Calculated properties

compound, space group, case, theory, remark, result, expt.
rhombohedral ordered Sc0.5Ga0.5N, No. 166, -, DFT (PBEsol), -, theoretical minimum direct energy gap 1.232 eV, -
hexagonal ordered Na0.5Li0.5S, No. 194, -, PET-OMAD-S (machine-learned potential), -, elastic stiffness constant C44 3.19 GPa, -
trigonal PtOS, No. 156, -, HSE06@PBE, -, theoretical minimum direct energy gap 2.199 eV, -
cubic perovskite SrCoO3, Pm-3m, +2% biaxial strain in the (111) plane, DFT (PBE), -, theoretical electronic band gap 0.0 eV, -
CdBi2Se4, -, sheet, HSE06+D3(BJ), -, valence band maximum below the vacuum level 6.1 eV, -
tetragonal VMnLiF6, No. 102, -, MS2, doubtful: it includes the strain energy of another functional's geometry, ΔE_f -2.9 eV atom⁻¹, -
tetragonal Al6WTi, No. 123, "(001) biaxial strain, ε = -0.8%", DFT (PBE), -, minimum optical phonon frequency ω_min at the Γ point (imaginary modes negative) 129.9 cm⁻¹, -
rhombohedral HfZnO3, No. 161, -, SevenNet-0 (machine-learned potential), -, cell volume per atom 12 Å3/atom, -
B2 PdCu, -, "(001) biaxial strain, ε = -1%", AM05, -, cell volume per atom 13 Å3/atom, unstrained PdCu (Pm-3m): volume 13.34 Å³/atom (diffraction)
WMoTe4, -, "sheet, +2% uniaxial strain along a shortest lattice vector, other dimensions held", DFT (PBE), -, theoretical electronic band gap 0.0 eV, -
cubic AgSb3, No. 221, with the lattice vectors of AgBi3, DFT (PBE), -, mean nearest-neighbour distance 3.446 Å; average distance from the Sb site to its 12 nearest neighbors 3.446 Å, -
orthorhombic Sn2VSc, No. 31, ferromagnetic, DFT (PBE), -, magnetization M 0.4 μB per atom, -
monoclinic V2NbHfO8, No. 10, -, DFT-LDA, -, average DOS within approximately ±0.4 eV of the Fermi level 0.558 states/eV per atom; electron spin polarization in an energy window around E_F 81.42 %; maximum local spin moment 1.266 μB, -
tetragonal NbRuCa2O6, No. 123, -, MACE-MPA-0 (machine-learned potential), -, minimum optical phonon frequency ω_min at the Γ point (imaginary modes negative) -120.9 cm⁻¹, -
trigonal Hg2Cd4SeS5, No. 156, "(11-20) biaxial strain, ε = +3%", HSEsol, doubtful: it includes the strain energy of another functional's geometry, strain-induced change in total energy 15.67 meV atom⁻¹, -
orthorhombic Sc2InF9, No. 65, -, PET-MAD-S 1.6 (machine-learned potential), without LO-TO splitting, highest phonon wavenumber at q = 0 (without LO–TO splitting) 637 cm⁻¹, -